DFT results

MgCs$_{2}$I$_{2}$Cl$_{2}$ (space group No. 139), -2.25% uniaxial deformation along [100]; r2SCAN; mean atomic volume: 37.2 Å³/atom
MoSi2-type Ti2Pd (space group I4/mmm), -1.5% uniaxial strain along [100]; r2SCAN; softest optical mode frequency at q = 0 (negative if unstable): 151.7 1/cm
Zn$_{4}$CaSe$_{4}$Te (space group No. 44); r2SCAN; effective mass of electrons: 0.15 m₀
RhNiAl2 (space group P4/mmm); PBEsol; elastic modulus C$_{13}$: 161.5 GPa; elastic modulus C$_{33}$: 246.8 GPa; elastic modulus C$_{44}$: 123.0 GPa; ħω_p (directional average): 5.314 eV; ab-plane unscreened plasma frequency: 5.394 eV; c-axis Drude plasma frequency: 5.150 eV
IrLiTe$_{2}$ (space group No. 164); PBEsol; softest optical mode frequency at q = 0 (negative if unstable): 148.3 1/cm
β-Ni$_{4}$Mo; MACE-MPA-0 (machine-learned potential); heat of formation: -0.08 eV atom⁻¹
SbNS$_{2}$F$_{6}$ (space group No. 12), 2 GPa; r²SCAN+rVV10; computed bandgap energy: 2.55 eV
monoclinic AgCuGa2Te3S (space group #8); BEEF-vdW; mean atomic volume: 28.0 Å³/atom
Pd4S (space group P-421c), +2.4% uniaxial strain along [100]; r2SCAN; c-axis lattice parameter: 5.556 Å; ρ: 10.13 g/cm3; average nearest-neighbor distance: 2.360 Å; smallest first-neighbour distance of sulfur: 2.348 Å; maximum first-shell S–neighbour separation r$_{max}$: 2.496 Å; average transverse strain: -0.826 % [experiment: unstrained Pd4S (P-421c): density 10.27 g/cm³ (single crystal, 298 K); unstrained Pd4S (tetragonal, Pd4Se type, P-421c): a = 5.115, c = 5.59 Å]
MoZr$_{2}$HfN$_{4}$ (space group No. 139); HSE06 (remark: doubtful: it includes the strain energy of another functional's geometry); heat of formation: -1.39 eV atom⁻¹
Ta$_{5}$TiC$_{6}$ (space group No. 164); r2SCAN; ρ(300 K): 21.5 μΩ·cm
BaRaCaSO6 (space group F-43m); PBEsol+D3(BJ) (remark: without LO-TO splitting); highest-frequency Γ mode without LO–TO splitting: 725 1/cm
ZnCdMg$_{2}$Se$_{4}$ (space group No. 160); r²SCAN+D4; computed minimum direct band gap: 1.852 eV
yttrium monosilicide (space group No. 11); r²SCAN+rVV10; density of states within about 0.4 eV of the Fermi energy: 0.488 states/eV per atom
Zn3AsI3 (space group Pm); PBEsol; directionally averaged hole effective mass (harmonic mean): 0.286 m₀; modulus of rigidity (Hill average): 14.00 GPa; Young's modulus E in the Hill approximation: 35.54 GPa; ν (Hill average): 0.269; polycrystalline longitudinal elastic wave velocity v$_{l}$: 2.942 km s⁻¹
Mo2Co (space group I4/mcm); PET-OMat-S (machine-learned potential); K$_{0}$: 243 GPa
Sr$_{6}$SiGeO$_{2}$ (space group No. 44); PBEsol; modulus of rigidity (Hill average): 24.65 GPa; Young's modulus E in the Hill approximation: 63.58 GPa; highest zone-center phonon frequency of the computed cell: 344.7 1/cm; mixing energy relative to Sr$_{3}$SiO and Sr$_{3}$GeO in the Imma structure: 0.061 meV/atom; ν (Hill average): 0.290; polycrystalline longitudinal elastic wave velocity v$_{l}$: 4.357 km s⁻¹
CsRbNa2SeTe (space group P4mm); r²SCAN+SOC; mean atomic volume: 35.7 Å³/atom
ZnFe$_{2}$MnN (space group No. 123), (110) in-plane biaxial strain of +1%; rMS-RPBEl; density of states within about 0.2 eV of the Fermi energy: 0.512 states/eV per atom; degree of spin polarisation around E$_{F}$: -46.04 %; maximum spin magnetic moment on a single atom: 3.360 Bohr magnetons
Al$_{4}$CoAg$_{3}$ (space group No. 123); HSE06; heat of formation: -0.15 eV atom⁻¹
Mg2HgZnTe2Se2 (space group Pmm2); LDA; K$_{0}$: 49 GPa
CrB-type YGe, shear strain of +2.4% between the [010] and [100] directions; r2SCAN; average nearest-neighbor distance: 2.827 Å; smallest first-neighbour distance of germanium: 2.687 Å; maximum first-shell Ge–neighbour separation r$_{max}$: 3.247 Å
Mg$_{3}$BeTe$_{4}$ (space group No. 215); HSE06; computed bandgap energy: 3.25 eV
r-BN (space group R3m), +1.5% uniaxial strain along [11-20]; GFN1-xTB (tight binding); strain energy E$_{s}$: 4.871 meV/atom; σ (uniaxial, tension positive): 11.15 GPa
BiGaS$_{2}$ (space group No. 13); MS-B86bl; heat of formation: -0.33 eV atom⁻¹
AlAuS$_{2}$ (space group No. 13), +0.75% uniaxial deformation along [001]; N12; strain energy E$_{s}$: 0.308 meV/atom; σ (uniaxial, tension positive): 0.900 GPa
SnScMg$_{2}$ (space group No. 123), biaxially strained by +2.4% in the (001) plane, cell otherwise fixed; CHGNet 0.3.0 (machine-learned potential) (remark: without LO-TO splitting); highest-frequency Γ mode without LO–TO splitting: 135 1/cm
tin(IV) oxide (space group No. 82); HSE06; computed minimum direct band gap: 4.098 eV [experiment: SnO2 (P42/mnm): band gap 3.5 eV (n-type electrode)]
ordered Mg$_{0.8}$Zn$_{0.2}$O (space group No. 71), (010) in-plane biaxial strain of -2%; DD-PBE0; computed bandgap energy: 6.58 eV
Bi2Te2S (space group C2/m); LDA; computed bandgap energy: 0.00 eV [experiment: Bi2Te2S (R-3m): band gap 0.22 eV (polycrystal, from the Seebeck coefficient against temperature)]
Cu$_{2}$IrTi (space group No. 129); LDA; density of states within about 0.2 eV of the Fermi energy: 0.622 states/eV per atom
YAsO$_{3}$ (space group No. 160); LDA; heat of formation: -2.66 eV atom⁻¹